First-principles data

## monoclinic Th₂NaRb₃S₆ (C2/m), at T = 300 K
r2SCAN+rVV10 results
lattice thermal conductivity along the a axis within a single 100 nm grain: 1.3 W m⁻¹ K⁻¹
intragranular κ_lat along the b axis (grain size 100 nm): 1.2 W m⁻¹ K⁻¹
intragrain lattice thermal conductivity along c for a grain size of 100 nm: 1.2 W m⁻¹ K⁻¹

## 2H-SnS2 (P-3m1)
r2SCAN+rVV10 results
vibrational contribution to the free energy at 50 K: 39 meV/atom
vibrational contribution to the free energy at 100 K: 36 meV/atom
vibrational contribution to the free energy at 200 K: 21 meV/atom
vibrational contribution to the free energy at 298 K: -5 meV/atom
vibrational contribution to the free energy at 600 K: -124 meV/atom
vibrational contribution to the free energy at 1000 K: -341 meV/atom

## tetragonal silver(II) oxide
DFT-r2SCAN results
volume: 13.4 Å3/atom
measured: volume = 13.31 Å³/atom (diffraction)

## W2Se3S (P-6m2)
r2SCAN+rVV10 and r2SCAN results
highest electromechanical coupling k² in the thickness-shear mode: 0.0 %
maximum effective transverse piezoelectric stress constant of a clamped thin film: 0.00 C/m2
maximum piezoelectric energy-harvesting figure of merit (FOM): 0 GPa

## hexagonal Ba₃IrC₃N₃ (P6₃/m)
DFT-r2SCAN results
maximum polar-mode LO frequency ω_LO: 1763 cm-1

## Mg2AsPO7 (Cm), holes
r2SCAN with spin–orbit coupling results
thermoelectric power at 600 K and a carrier density of 1e+18 cm⁻³: 758 μV/K
thermoelectric power at 600 K and a carrier density of 1e+19 cm⁻³: 560 μV/K
thermoelectric power at 600 K and a carrier density of 1e+20 cm⁻³: 362 μV/K
thermoelectric power at 600 K and a carrier density of 1e+21 cm⁻³: 171 μV/K

## triclinic Cr₃CoY₄O₁₂ (P1̄), at T = 600 K
r2SCAN+U results
cubic anharmonicity of the forces at classical thermal amplitudes as a percentage of the harmonic term: 19
percentage contribution of four-phonon processes to the scattering of heat-carrying phonons: 9
coherence contribution to lattice thermal conductivity in percent: 13

## Zn(NH3)CO3 (Pna21)
r2SCAN and r2SCAN+rVV10 results
remark: signs depend on the cell's orientation
electronic part of the linear electro-optic coefficient r42: -0.48 pm/V
electronic part of the linear electro-optic coefficient r33: -0.26 pm/V
electronic part of the linear electro-optic coefficient r23: -0.44 pm/V
electronic part of the linear electro-optic coefficient r13: 0.33 pm/V
electronic part of the linear electro-optic coefficient r51: 0.37 pm/V

## hexagonal Zn₂Ba₂Sb₂O (P6₃/mmc)
r2SCAN+rVV10 results
vibrational contribution to the free energy at 50 K: 26 meV/atom
vibrational contribution to the free energy at 100 K: 21 meV/atom
vibrational contribution to the free energy at 200 K: -3 meV/atom
vibrational contribution to the free energy at 298 K: -38 meV/atom
vibrational contribution to the free energy at 600 K: -187 meV/atom
vibrational contribution to the free energy at 1000 K: -445 meV/atom

## SiTe2 (I-42d), electrons
HSE06 with spin–orbit coupling results
thermoelectric power at 900 K and a carrier density of 1e+18 cm⁻³: -607 μV/K
thermoelectric power at 900 K and a carrier density of 1e+19 cm⁻³: -410 μV/K
thermoelectric power at 900 K and a carrier density of 1e+20 cm⁻³: -220 μV/K
thermoelectric power at 900 K and a carrier density of 1e+21 cm⁻³: -78 μV/K

## trigonal ordered MgTe₀.₂Se₀.₈ (P3m1)
r2SCAN+rVV10 and r2SCAN results
maximum longitudinal piezoelectric modulus e: 0.47 C/m2
maximum d_33 over all directions: 11.3 pC/N
maximum piezoelectric strain constant in shear: 15.4 pC/N
hydrostatic piezoelectric strain coefficient (magnitude): 1.1 pC/N
max. longitudinal piezo voltage constant g: 157 mV m/N
maximum k_t²: 4.6 %

## tetragonal ZnCd₂MgTe₄ (I4̄)
DFT-r2SCAN results
remark: signs depend on the cell's orientation
second-order non-linear optical coefficient d14: -41.4 pm/V
second-order non-linear optical coefficient d31: -1.28 pm/V

## rhombohedral PdBa₃NaO₆ (R3̄c)
DFT-r2SCAN results
rms displacement of O along c at 298 K: 0.088 Å
r.m.s. amplitude of thermal vibration of O transverse to the c-axis at T = 298 K: 0.092 Å

## rhombohedral Bi₂SrO₄ (R3̄m), holes
HSE06 with spin–orbit coupling results
thermoelectric power at room temperature and a carrier density of 1e+18 cm⁻³: 619 μV/K
thermoelectric power at room temperature and a carrier density of 1e+19 cm⁻³: 420 μV/K
thermoelectric power at room temperature and a carrier density of 1e+20 cm⁻³: 223 μV/K
thermoelectric power at room temperature and a carrier density of 1e+21 cm⁻³: 67 μV/K

## BiAs2S4 (P1)
r2SCAN+rVV10 and r2SCAN results
hole Fröhlich coupling constant: 1.73
polaron binding energy E_p (holes): 37 meV
hole-polaron mass m_pol: 1.3 m_e
effective LO phonon energy ħω_LO: 21 meV

## rhombohedral ScMg₂SbO₆ (R3)
DFT-r2SCAN results
remark: signs depend on the cell's orientation
Pockels tensor component r33: 3.80 pm/V
Pockels tensor component r13: -1.70 pm/V
Pockels tensor component r22: -1.33 pm/V
Pockels tensor component r11: 0.65 pm/V
Pockels tensor component r51: -0.41 pm/V
Pockels tensor component r41: 0.40 pm/V